Calculated properties

| Compound | Symmetry | Case | Method | Result | experiment |
|---|---|---|---|---|---|
| hexagonal IrAl3 | P-6m2 | - | PBE | DOS within ~0.2 eV of EF 0.400 states/eV per atom | - |
| trigonal cesium hexafluorotitanate (Cs2TiF6) | P-3m1 | +0.75% biaxial strain in the (0001) plane | PBEsol | cell volume per atom 18.3 Å³/atom | unstrained Cs2TiF6 (P-3m1): volume = 18.59 Å³/atom (295 K, diffraction) |